Simulation summary

TlI (F$\bar{4}$3m) by GW (G₀W₀@PBE) => calculated minimum direct band gap 4.236 eV [observed: TlI (Cmcm): band gap = 2.87 eV (single crystal, 2 K, polarised reflectance)]
WSSe (P3m1) by HSE06@PBE => calculated minimum direct band gap 1.836 eV [observed: WSSe (alloy, P63/mmc): optical gap = 1.77 eV (1 layer, micro-photoluminescence peak)]
SnGe$_{2}$O$_{6}$ (C2) by PBE0@PBE => calculated minimum direct band gap 5.144 eV
LiInH$_{2}$F$_{2}$ (R3m), P = 8 GPa by PBE0@PBE => calculated minimum direct band gap 4.960 eV